{"compound": "orthorhombic W3VS8", "space_group": "Pmm2", "system": "neutral native W interstitial (W(i)), 24-atom cell", "method": "PBE+D3(BJ)", "remark": "doubtful: the cells may differ in a second way, such as a distortion that only some of them made, so their differences needn't come from the stated change", "DOS near EF (about ±0.4 eV) [states/eV per atom]": 0.190}
{"compound": "Ga2SeS", "space_group": "P3m1", "method": "PBE+D3", "theoretical band gap [eV]": 1.10}
{"compound": "monoclinic KAgNa2Ti2O6", "space_group": "C2", "method": "AM05", "heat of formation [eV/atom]": -2.23}
{"compound": "orthorhombic SiSe2", "method": "PBE+D3(BJ)", "lattice parameter along the a axis [Å]": 5.861, "length of lattice vector b [Å]": 9.485, "c-axis length [Å]": 5.840, "expt.": "a = 5.998, b = 9.669, c = 5.851 Å (diffraction, on the paper's own axes)"}
{"compound": "M'-type YTaO4", "system": "(010) surface, 16.6 Å film", "method": "DFT-PBE", "mean distance to the closest neighbouring atom [Å]": 1.971, "separation of the film's two opposite outermost atomic planes [Å]": 15.65, "minimum interatomic distance [Å]": 1.845}
{"compound": "Sn5SiGe6", "space_group": "P3m1", "method": "MACE-MPA-0 (machine-learned potential)", "incompressibility [GPa]": 52}
{"compound": "orthorhombic ordered Hf0.5Ti0.5N", "space_group": "Pmmn", "system": "(001) surface, 5.3 Å film", "method": "MACE-MPA-0 (machine-learned potential)", "surface energy σ [J/m²]": 2.26}
{"compound": "GeCrTe3", "space_group": "R-3", "method": "LDA+U", "theoretical band gap [eV]": 0.00, "expt.": "band gap 0.6 eV (indirect, approximate)"}
{"compound": "rhombohedral ordered AlP0.75Sb0.25", "space_group": "R3m", "system": "Fe replacing Al (Fe(Al)) (site 4 of 4), 1 in 16", "method": "rVV10", "remark": "doubtful: it includes the strain energy of another functional's geometry", "energy of substitution [eV]": 1.98}
{"compound": "matlockite-type SrFBr", "space_group": "P4/nmm", "method": "DFT (r2SCAN)", "theoretical direct gap Eg,dir [eV]": 5.835}
{"compound": "rhombohedral MgCd4Se3Te2", "space_group": "R3m", "method": "DFT-PBE", "hole eff. mass (directional harmonic avg.) [m_0]": 0.217}
{"compound": "PbSn3O4", "space_group": "Pmm2", "system": "sheet, 2 layers", "method": "PBE+D3(BJ)", "remark": "doubtful", "CBM depth below vacuum [eV]": 3.79}
{"compound": "MgTe", "space_group": "Fm-3m", "system": "(001) surface, 11.9 Å film", "method": "HSEsol", "valence band maximum below the vacuum level [eV]": 5.54}
{"compound": "tetragonal AgFeAs", "space_group": "P4/nmm", "system": "(001) surface, 6.1 Å film", "method": "DFT-PBE", "remark": "doubtful", "surface energy σ [J/m²]": 0.67}
{"compound": "trigonal Cd3Zn3S5Se", "space_group": "P3m1", "system": "neutral Cd monovacancy (V(Cd)) (site 1 of 3), 36-atom cell", "method": "DFT-PBEsol", "average displacement of first-nearest-neighbor atoms away from the defect site [Å]": -0.194, "maximum host-atom displacement [Å]": 0.228}
{"compound": "rhombohedral ZnAl", "space_group": "R-3m", "method": "SevenNet-l3i5 (machine-learned potential)", "remark": "doubtful: it relaxed to a cell whose proportions differ from the given one's by over 8%", "heat of formation [eV/atom]": 0.00}